Crystal & Space group & System & Method & Remark & Result & experiment \\
\hline
Cd$_2$Zn$_4$Se$_3$Te$_3$ & P3m1 & - & r2SCAN meta-GGA & - & calculated bandgap energy 0.52 eV & - \\
Al$_4$N$_3$P & P3m1 & - & MACE-MPA-0 (machine-learned potential) & - & volume 12.8 Å^3/atom & - \\
CaTaVO$_6$ & Cm & - & HSE06 hybrid DFT & doubtful: the cell and its end members may not have kept one structure & CaV$_2$O$_6$–CaTa$_2$O$_6$ mixing energy (C2/m endmembers as reference) 36.06 meV atom⁻¹ & - \\
ZrPd$_2$P$_2$ & P$\bar{3}$m1 & - & r2SCAN meta-GGA & - & out-of-plane (c-axis) ρλ product 7.955 10⁻¹⁶ Ω m² & - \\
Fe2CoNi3 & P2/m & - & HSE06 hybrid DFT & doubtful: the cell isn't fully relaxed & calculated bandgap energy 0.00 eV & - \\
NiSiS$_3$ & C2/m & - & HSE06 hybrid DFT & - & calculated E$_g$^dir 2.952 eV; hole effective mass (harmonic mean over directions) 1.260 m0 & - \\
GaN & - & biaxially strained by +1% in the (10$\bar{1}$0) plane & Tersoff (force field) & - & elastic strain energy 2.630 meV atom⁻¹; mean in-plane stress σ$_∥$ (positive = tensile) 3.664 GPa & - \\
InGa$_2$SbAs$_4$ & Pmm2 & - & DFT (PBEsol) & - & lowest zone-centre optic mode frequency (negative when imaginary) -30.52 cm-1 & - \\
Ag$_2$Ni$_2$AsP & P4mm & - & DFT (PBEsol) & - & Drude plasma energy ħω_p averaged over directions 5.334 eV; unscreened plasma energy in the basal plane 5.668 eV; intraband plasma energy for polarisation parallel to the c axis 4.593 eV; (ρλ)_avg over directions 8.684 10⁻¹⁶ Ω m²; ρλ figure of merit for basal-plane transport 7.814 10⁻¹⁶ Ω m²; out-of-plane (c-axis) ρλ product 11.17 10⁻¹⁶ Ω m² & - \\
AlCl₃ & R3̄ & at a pressure of 3 GPa & HSE06+D3 & - & volume 20.3 Å^3/atom & AlCl3 (C2/m) at ambient pressure: volume = 22.09 Å³/atom (diffraction) \\
Mg$_2$HgSTe$_2$ & Imm2 & - & MACE-MPA-0 (machine-learned potential) & - & volume 31.8 Å^3/atom & - \\
Ba$_2$IrNiO$_6$ & Fm$\bar{3}$m & - & PBEsol+U & - & total magnetic moment per atom 0.49 Bohr magnetons per atom & - \\
WNb$_3$Si$_3$Ge & Pm & - & DFT (PBEsol) & - & density of states N(E) averaged over approximately E$_F$ ± 0.2 eV 0.485 states/eV per atom; VRH shear modulus G 49.50 GPa; E$_{Hill}$ 136.2 GPa; Poisson's ratio from the Hill-averaged bulk and shear moduli 0.376; polycrystalline longitudinal elastic wave velocity v$_l$ 5.507 km s⁻¹; transverse sound velocity v$_t$ of the polycrystalline aggregate 2.455 km s⁻¹ & - \\
CdIr$_2$Ge$_2$ & I4/mmm & - & HSE06 hybrid DFT & without LO-TO splitting & highest-frequency Γ mode without LO–TO splitting 332 cm-1 & - \\
AgCuIn$_2$S$_4$ & I$\bar{4}$2m & - & DFT (PBEsol) & - & c$_{44}$ 29.64 GPa; Poisson's ratio from the Hill-averaged bulk and shear moduli 0.363; polycrystalline longitudinal elastic wave velocity v$_l$ 4.462 km s⁻¹; transverse sound velocity v$_t$ of the polycrystalline aggregate 2.071 km s⁻¹; θ$_D$ from the mean sound velocity 247.1 K & - \\
MgCd$_2$HgTe$_4$ & P$\bar{4}$2m & - & SCAN+rVV10 & - & MgCd$_3$Te$_4$–MgHg$_3$Te$_4$ mixing energy (P$\bar{4}$3m endmembers as reference) 2.479 meV atom⁻¹ & - \\